Computed values

Bi2CoAlO6 [P4/mmm, tetragonal] by MACE-MPA-0 (machine-learned potential) → compression modulus 142 GPa
Pb2ZrGeN4 [Cm, monoclinic] by PET-MAD-S 1.6 (machine-learned potential) → volume 16 A^3/atom
Li2RhIn [F-43m], on the lattice of Li2AgIn by DFT-PBEsol → density of electronic states g(E) within roughly 0.2 eV on either side of the Fermi level 0.399 states/eV per atom, average electron speed at the Fermi level 6.886 10⁵ m/s, direction-averaged Drude plasma frequency 5.579 eV, directionally averaged resistivity–mean free path product 11.67 10⁻¹⁶ Ω m²
low quartz (SiO2), (0001)-plane biaxial strain: -0.75% by PET-OMat-S (machine-learned potential) → energy relative to the unstrained structure 0.450 meV atom⁻¹, average of the two in-plane principal stresses (tension taken as positive) -0.735 GPa
Co4NiSi10 [R-3m, rhombohedral], (0001)-plane biaxial strain: +2% by DFT-PBEsol → volume 13 A^3/atom
sphalerite ZnTe by PET-MAD-S 1.6 (machine-learned potential) (remark: without LO-TO splitting) → maximum zone-center phonon frequency (no LO-TO splitting) 179 1/cm [experiment: highest zone-centre phonon 177 cm⁻¹ (zinc blende, single crystal, 300 K, off-resonance Raman)]
Ge2PbC3 [P3m1, trigonal], uniaxial strain ∥ [0001]: -2.25%, transverse dimensions constant by MACE-MPA-0 (machine-learned potential) (remark: doubtful: it relaxed to a cell whose proportions differ from the given one's by over 8%) → energy relative to the unstrained structure 3.209 meV atom⁻¹, uniaxial stress (+ tensile, − compressive) -3.343 GPa
In3SbSeTe5 [Cm] by DFT-PBEsol → formation energy -0.2 eV per atom
W2C [Pbcn, orthorhombic] by DFT-PBEsol → volume 12 A^3/atom
MnCo3Pt2Pd2 [Pmmm, orthorhombic] by MACE-MPA-0 (machine-learned potential) → volume 14 A^3/atom
HfZrSi2O8 [I-4m2, tetragonal], uniaxial strain ∥ [100]: +2.4%, transverse dimensions constant by PET-MAD-S 1.6 (machine-learned potential) → energy relative to the unstrained structure 7.554 meV atom⁻¹, uniaxial stress (+ tensile, − compressive) 8.864 GPa
Ta2CoNiSi2 [R3m] by PET-OMat-S (machine-learned potential) → modulus of rigidity (Hill average) 91.86 GPa, Young's modulus (Voigt–Reuss–Hill average) 238.2 GPa, elastic constant C11 315.8 GPa, elastic constant C12 133.4 GPa, elastic constant C13 136.3 GPa, elastic constant C33 312.3 GPa
SnPtSe4, nanosheet by DFT-PBEsol → ionization potential 5.4 eV
cubic perovskite CsCdF3 [Pm-3m] by PET-MAD-S 1.6 (machine-learned potential) → compression modulus 62 GPa [experiment: bulk modulus 63.31 GPa (cubic perovskite, 298 K, adiabatic, from single-crystal elastic constants, ultrasonic pulse)]
Pb2CaI6 [P3m1, trigonal] by DFT (LDA) (remark: doubtful: it includes the strain energy of another functional's geometry) → formation energy -1.3 eV per atom
FeSe [P63/mmc, hexagonal], -1.5% [1-100] uniaxial strain by DFT-PBEsol → lattice parameter along the a axis 3.693 angstrom, unit cell dimension c 4.918 angstrom, crystallographic density D_x 7.624 g/cm³, mean nearest-neighbour (NN) spacing 2.458 angstrom, minimum first-shell distance around Fe 2.458 angstrom, first-shell Fe bond distance (max.) 2.479 angstrom [experiment: unstrained FeSe (NiAs type, P63/mmc): a = 3.61, c = 5.87 Å (composition may deviate from nominal); unstrained FeSe (hexagonal, P63/mmc): density 6.7 g/cm³ (298 K)]